Ba₂LaGaO₅ (space group Pbcm)
functional: r²SCAN
volume: 16.3 Å^3/atom

CaBr₂·H₂O (space group Imm2)
functional: r²SCAN+rVV10
volume: 17.3 Å^3/atom

LaOs₄As₁₂ (space group Im3̄)
functional: r²SCAN
volume: 18.6 Å^3/atom

Pb₂ThO₄ (space group I4/mmm)
functional: HSE
volume: 19.0 Å^3/atom

Sr(N₃)₂ (space group C2/m)
functional: r²SCAN
volume: 14.6 Å^3/atom

PaRuSn (space group Pnma)
functional: r²SCAN
volume: 22.1 Å^3/atom

KBePO4 (space group Pna21)
functional: r²SCAN+rVV10
volume: 12.3 Å^3/atom
experimental value: volume = 12.51 Å³/atom (diffraction)

Cs₂SnVBr₆ (space group Fm3̄m)
functional: r²SCAN+U+rVV10
volume: 34.0 Å^3/atom

Li2P2S6 (space group C2/m)
functional: r²SCAN+D4
volume: 20.5 Å^3/atom
experimental value: volume = 20.67 Å³/atom (diffraction)

Hf₄Al₃Pb (space group Pmm2)
functional: GGA-PBEsol
volume: 19.6 Å^3/atom

In2ZrBr6 (space group R-3)
functional: r²SCAN+rVV10
volume: 31.8 Å^3/atom

TeOBr₂ (space group C2/m)
functional: r²SCAN+rVV10
volume: 25.0 Å^3/atom

EuS₂ (space group P2₁/c)
functional: r²SCAN
volume: 22.0 Å^3/atom

CuAlSi₂As₄ (space group I4̄2m)
functional: r²SCAN
volume: 21.1 Å^3/atom

MoCo₂P₃ (space group P6̄m2)
functional: r²SCAN
volume: 12.6 Å^3/atom

ZrFe2Si2 (space group I4/mmm)
functional: GGA-PBE
volume: 13.8 Å^3/atom